{"compound": "GaB₅As₆", "space_group": "#25", "system": "neutral Ga-on-As antisite (site 3 of 4), vs. pure elements, 24 atoms/cell", "method": "PBEsol", "remark": "doubtful", "formation energy E_f [eV]": 1.89}
{"compound": "Hf₂ZrS₆", "space_group": "#12", "system": "nanosheet, number of layers: 2", "method": "PET-OMAD-S+D3(BJ) (machine-learned potential)", "energy of cleavage [J/m²]": 0.70}
{"compound": "Na₂TaNbO₆", "space_group": "#83", "method": "PBE", "remark": "doubtful: it includes the strain energy of another functional's geometry", "mixing energy relative to NaNbO₃ and NaTaO₃ in the P4/mbm structure [meV/atom]": 0.372}
{"compound": "PbSbO₂Br", "space_group": "#107", "system": "(100) surface, slab thickness = 3.9 Å", "observed": "bulk PbSbO2Br (alloy, I4/mmm): band gap = 2.67 eV (UV/Vis diffuse reflectance)", "method": "HSE06@PBE", "calculated minimum direct energy gap [eV]": 3.550}
{"compound": "Cu2Al3", "space_group": "R-3m", "method": "EAM (force field)", "atomic volume [Å³/atom]": 13.4}
{"compound": "zinc-blende SiGe", "space_group": "F-43m", "system": "(110) surface, 3.9 Å film, hydrogen-capped", "method": "PET-MAD-S 1.6 (machine-learned potential)", "surface energy γ relative to the bulk crystal and gas-phase H₂ [J/m²]": 0.310}
{"compound": "WS₂", "space_group": "#194", "system": "nanosheet, 1-layer slab", "method": "PBE+D3(BJ)", "energy of cleavage [J/m²]": 0.56}
{"compound": "ScInN₂", "space_group": "#38", "system": "neutral missing In atom (site 2 of 3), vs. pure elements, 24 atoms/cell", "method": "PBE", "formation energy E_f [eV]": 4.14}
{"compound": "BeZnS₂", "space_group": "#156", "system": "Cl substituting for S (next to 3 Be and 1 Zn), 1-in-18 doping, with -3% equibiaxial strain parallel to (0001)", "method": "WC", "remark": "doubtful: it includes the strain energy of another functional's geometry", "ΔE_sub [eV]": 2.45}
{"compound": "In2GaPAs2", "space_group": "Cm", "method": "PET-MAD-S 1.6 (machine-learned potential)", "remark": "without LO-TO splitting", "highest phonon wavenumber at q = 0 (without LO–TO splitting) [cm^-1]": 335}
{"compound": "RuNi3", "space_group": "Pmmn", "method": "PET-OMat-S (machine-learned potential)", "bulk elastic modulus [GPa]": 188}
{"compound": "HfTa₂O₆", "space_group": "#164", "system": "(10-10) surface, slab thickness = 6.3 Å", "method": "PBE", "conduction band minimum below the vacuum level [eV]": 4.73}